Simulation summary

HfSn3Se2S6 [C2/m] by r2SCAN+D3(BJ) => conduction-band effective mass 0.52 m_0
KLiTa2O6 [C2], neutral missing Ta atom (site 1 of 2), 30-atom supercell, referenced to the pure elements by GGA-PBEsol => formation energy E_f 16.64 eV
In2Ga2P3Sb [Cmm2], neutral Sb antisite on the Ga site, 32-atom supercell, referenced to the pure elements by PET-OMat-S (machine-learned potential) => formation energy E_f 1.65 eV
Ga2ScInO6 [R3] by r2SCAN0 => calculated band-gap energy 5.72 eV
Li2TaNbO6 [R3], neutral missing Li atom (site 1 of 2), 40-atom supercell, referenced to the pure elements by GGA-PBEsol => formation energy E_f 5.63 eV
Cs3HF2 [Immm] by GGA-PBEsol => unit-cell edge length a 4.260 Å, b lattice parameter 6.037 Å, c-axis lattice parameter 12.83 Å
B2 CoFe, (110) surface, t_film = 12.1 Å by GGA-PBEsol (remark: doubtful: it includes the strain energy of another functional's geometry) => specific surface energy 2.60 J m-2
Li3As [P6/mmm], (11-20) surface, t_film = 11.3 Å by HSE06@PBE => calculated band-gap energy 1.43 eV
Al2PAs [P3m1], (11-20) surface, t_film = 11.9 Å by HSEsol => calculated smallest direct gap 2.317 eV
CeRuPO [P4/nmm] by GGA-PBEsol (remark: doubtful) => density of states within about 0.2 eV of the Fermi energy 1.015 states/eV per atom
La2YScO6 [Pm] by MACE-MPA-0 (machine-learned potential) => Voigt–Reuss–Hill shear modulus 35.92 GPa, VRH-averaged elastic modulus E 93.49 GPa, max. Γ phonon freq. (computed cell) 560.9 cm⁻¹, ν_VRH 0.302, longitudinal acoustic velocity (polycrystalline average) 5.039 km s⁻¹, transverse acoustic velocity v_T in polycrystalline form 2.686 km s⁻¹
anti-K2NiF4-type Ca4P2O, Cl incorporated on the O sublattice, on 1 of 5 sublattice sites by GGA-PBEsol (remark: doubtful: it includes the strain energy of another functional's geometry) => substitution energy E_sub 5.06 eV
LaNi2As2 [I4/mmm] by r²SCAN => unit-cell edge length a 4.122 Å, c-axis lattice parameter 10.15 Å, calculated density 7.817 g/cm^3, nearest-neighbor distance averaged over all atoms 2.534 Å, shortest nearest-neighbor distance 2.360 Å [lab value: c = 9.93 Å (tetragonal ThCr2Si2-type, diffraction)]
BaAl2P2 [P63/mmc], (11-20) surface, t_film = 6.0 Å by GGA-PBE => density of states within about 0.2 eV of the Fermi energy 0.167 states/eV per atom
Cu2InScO4 [P-3m1], (11-20) surface, t_film = 8.3 Å by GGA-PBE => calculated band-gap energy 0.48 eV
TlInSe2 [I4/mcm] by DFT-LDA => enthalpy of formation -0.47 eV atom⁻¹
Ga3AlN2P2 [Cm], C substituting for N (next to 4 Ga), 1 in 8 by GGA-PBEsol => substitution energy E_sub 2.02 eV
FeNi3S4, sheet by PET-OMat-S (machine-learned potential) (remark: doubtful: the cell and its end members may not have kept one structure) => mixing energy relative to isostructural FeS and NiS sheets -26.88 meV atom⁻¹
Hf2Zr2Se5Te3 [Pm] by PBE+D3(BJ) => density of states within about 0.4 eV of the Fermi energy 0.228 states/eV per atom
NbVN2 [Pmm2], neutral N interstitial, 32-atom cell, from the pure elements by r²SCAN => formation energy E_f 3.20 eV
Na2NiAlF7 weberite, neutral Li interstitial, 44-atom host supercell by r²SCAN => total spin magnetic moment of the cell 7 μB, maximum spin magnetic moment on a single atom 1.569 μB
Mg2Zn2S3Se [P3m1], (11-20) surface, t_film = 7.9 Å by WC => electron affinity χ 3.26 eV
YZrCo6B4 [P6/mmm] by AM05 => density of states within about 0.4 eV of the Fermi energy 0.546 states/eV per atom
Sn2Pb2SeS3 [P4/mmm] by DFT-LDA (remark: doubtful: the cell and its end members may not have kept one structure) => ΔE_mix vs. Pm-3m Pb4SeS3 and Pm-3m Sn4SeS3 6.887 meV atom⁻¹
NaAuSe [P63/mmc], (11-20) surface, 8.8 Å film by revPBE+D3 => electron affinity χ 2.68 eV
TiRuO4 [Cmmm], (010) surface, 10.0 Å film by GGA-PBE => specific surface energy 0.57 J m-2
ZrS [Pmmn], Hf incorporated on the Zr sublattice, 25% Hf doping, +1% biaxial strain in the (100) plane by GFN1-xTB (tight binding) (remark: doubtful: it relaxed to a cell whose proportions differ from the given one's by over 8%) => density of states within about 0.4 eV of the Fermi energy 3.031 states/eV per atom
NiAs-type BiNi [P63/mmc], (10-10) surface, 3.6 Å film by GGA-PBE => WF 4.52 eV
YCI [C2/m], neutral missing Y atom, 24-atom supercell, referenced to the pure elements by PBE+D3(BJ) => formation energy E_f 4.32 eV
MgZnO2 [R-3m], neutral missing Mg atom, -1.6% biaxial strain in the (0001) plane (cubic {111}), 28-atom supercell by DFT-LDA => calculated widest band gap in the vicinity of the Fermi level 3.017 eV, calculated E_LUMO − E_HOMO 0.000 eV [lab value: Mg0.5Zn0.5O (alloy): band gap 4.5 eV (film, metastable solid solution)]
Cu4Al3 [C2/m], (100) surface, t_film = 8.4 Å by r²SCAN => WF 4.45 eV
ZrVN2 [P-3m1], Nb incorporated on the Zr sublattice, biaxially strained by -4.5% in the ordered crystal's own (0001) plane, 1 out of 9 by r²SCAN => density of states within about 0.4 eV of the Fermi energy 0.501 states/eV per atom